DFT results

Formula; Space group; Case; Theory; Remark; Result; measured
BeMgC; P4/nmm; -; r2SCAN; -; atomic volume 9.1 Å³ per atom; -
Li5Mg2N3; R3m; -; r2SCAN; -; "zero-field quadrupolar resonance frequency ν_NQR for Li-7 0.386 MHz; ⁷Li quadrupolar coupling constant 0.771 MHz"; -
Sn2InCl5; P21/c; -; r2SCAN; -; atomic volume 29.2 Å³ per atom; -
Cs3Sb2I9; P-3m1; -; r2SCAN+rVV10; -; "highest hole effective mass in any crystal direction 1.54 mₑ; energy separation to the next band at the valence band maximum 0.74 eV; smallest splitting between the lowest and next conduction bands near the conduction band minimum 0.67 eV; closest approach in energy of the top valence band to the next lower band around the VBM 0.50 eV; m*_max (electrons and holes, all directions) 1.54 mₑ; larger of the electron and hole density-of-states effective masses 2.43 mₑ"; -
alpha-GeSe; Pnma; -; r2SCAN+rVV10; -; static relative permittivity 22.8; -
SnK2As2; Ibam; -; r2SCAN+rVV10; -; net magnetization 0.00 μB per atom; -
LuY4In3; P-31m; -; r2SCAN; -; ΔH_f -0.53 eV atom⁻¹; -
InCu2Y; P63/mmc; compare: mixture; RPBE; -; "GGA-RPBE atomic volume 19.69 Å³ per atom; energy of formation E_f at the RPBE level -0.316 eV atom⁻¹"; InCu2Y (Fm-3m): volume = 17.98 Å³/atom (diffraction)
NiBaS2; P4/nmm; -; r2SCAN; -; atomic volume 22.4 Å³ per atom; volume = 21.82 Å³/atom (diffraction)
Ru2NbTi; Fm-3m; -; anisotropic Eliashberg theory in r2SCAN; -; anisotropic Eliashberg T_c (r2SCAN) 16.6 K; -
Li2Ag5In; P4/mmm; -; r2SCAN; -; calculated E_g 0.00 eV; -
Nb2AcKO7; Cc; -; r2SCAN; -; net magnetization 0.00 μB per atom; -
Ag3CuMg5Dy; R3m; -; r2SCAN; 4f levels left out; calculated E_g 0.00 eV; -
ZnIn2I4; P21; -; r2SCAN+rVV10; -; "density 4.99 g cm⁻³; decomposition energy (negative if stable) 18 meV atom⁻¹; atomization energy per atom 2.40 eV atom⁻¹"; -
K2CaNb4O8; P21/m; temperature: 300; Boltzmann equation in PET-MAD, on a structure that the potential relaxed and DFT didn't; -; "orientationally averaged κ_ph at room temperature from the BTE with MLIP force constants 17.73 W/(m K); largest principal value of the lattice thermal conductivity tensor at room temperature (machine learning interatomic potential, phonon BTE) 24.48 W/(m K); lattice thermal conductivity along the least conductive direction at room temperature (BTE, machine-learned potential) 7.88 W/(m K); ratio of largest to smallest principal lattice thermal conductivity at room temperature from the phonon Boltzmann equation with a machine-learnt potential 3.11; average isotopically pure lattice thermal conductivity at room temperature (BTE, machine-learning potential) 18.06 W/(m K); average phonon linewidth-to-frequency ratio at room temperature from the Boltzmann transport equation with a machine-learned interatomic potential 0.6 %"; -
W6Ba3P7; Amm2; -; r2SCAN; -; "density 7.37 g cm⁻³; atomization energy per atom 5.41 eV atom⁻¹; N(E_F) 0.229 per eV per atom"; -
CeIrPN; P4/nmm; -; r2SCAN; -; "electrical resistivity due to phonon scattering at room temperature in the direction of highest conductivity, calculated with r²SCAN 34.33 micro-ohm cm; ρ_max/ρ_min over crystal directions in r2SCAN 9.57; ρ_ph(77 K) from Ziman's formula with r2SCAN 6.37 micro-ohm cm; r2SCAN relative temperature coefficient of the electron-phonon resistivity, d(ln ρ)/dT, at room temperature 0.39 % per K; Drude mean free time of electrons at room temperature from the r2SCAN functional 16.3 fs; intraband plasma energy at the r2SCAN level 2.47 eV"; -
BiMg2O2(PO4); Pnma; -; r2SCAN, of the electrons alone, at long wavelengths; -; "refractive index n 1.821; double refraction 0.132"; -
In6MgCa; Fm-3m; -; r2SCAN; -; "fraction of incident solar radiation absorbed by a flat surface 13 %; localized surface plasmon resonance quality factor −ε_1/ε_2 at 633 nm 2.54; R(633 nm) 89 %; visible light transmittance of a film 10 nm thick 20 %; reflectance contrast between polarisations at 633 nm 0 points"; -
La3SrSi4; Amm2; -; PBEsol; -; net magnetization 0.00 μB per atom; -
In2PbSe4; Cccm; -; r2SCAN+rVV10; -; "highest hole effective mass in any crystal direction 2.33 mₑ; energy separation to the next band at the valence band maximum 0.04 eV; smallest splitting between the lowest and next conduction bands near the conduction band minimum 0.40 eV; closest approach in energy of the top valence band to the next lower band around the VBM 0.00 eV; magnitude of the exchange splitting of the conduction band edge 0.00 eV; splitting between the spin-up and spin-down valence band maxima 0.00 eV"; -
Na2S (sodium sulphide); P-62m; -; r2SCAN; -; "pressure derivative of the highest zone-centre vibrational frequency 8.94 cm⁻¹ per GPa; mode Grüneisen parameter γ_i for the highest zone-centre optical mode 1.17; pressure coefficient of the highest-frequency Raman mode 8.94 cm⁻¹ per GPa; γ_min for Γ-point modes with ω > 50 cm⁻¹ 0.77; B (hydrostatic compression) 33 GPa; highest zone-centre vibrational wavenumber excluding the longitudinal-optical (LO) shift 256 1/cm"; -
Ru2PtBe; P4mm; -; PBEsol; -; "density 13.69 g cm⁻³; N(E_F) 0.55 per eV per atom"; -
NbSeBr; P63mc; -; optB86b-vdW; -; ΔH_f -0.94 eV atom⁻¹; -
CoFeAs; P-62m; -; r2SCAN; -; net magnetization 0.00 μB per atom; -
ZrCaLi2Se4; C2; -; r2SCAN; -; electronic dielectric permittivity ε_el (r2SCAN meta-GGA) 6.72; -
LiReO4·H2O; P-1; -; r2SCAN; -; atomic volume 12.0 Å³ per atom; -
HgSr; Pm-3m; -; r2SCAN; -; atomic volume 31.2 Å³ per atom; volume = 30.16 Å³/atom (diffraction)
ZrCu2SI4; I4/m; -; r2SCAN+rVV10; -; "density 5.39 g cm⁻³; decomposition energy (negative if stable) 141 meV atom⁻¹; atomization energy per atom 3.52 eV atom⁻¹"; -
delafossite silver chromite; R-3m; -; r2SCAN+U; -; "closest approach in energy of the top valence band to the next lower band around the VBM 0.00 eV; lowest hole effective mass in any crystal direction 3.20 mₑ; highest hole effective mass in any crystal direction 12.66 mₑ; energy separation to the next band at the valence band maximum 0.29 eV"; -
Cu2WSe4; I-42m; -; r2SCAN+rVV10; -; "density 6.33 g cm⁻³; atomization energy per atom 4.29 eV atom⁻¹"; -
ZnTlS2; P-3m1; -; HSE06; -; calculated smallest direct gap 1.71 eV; -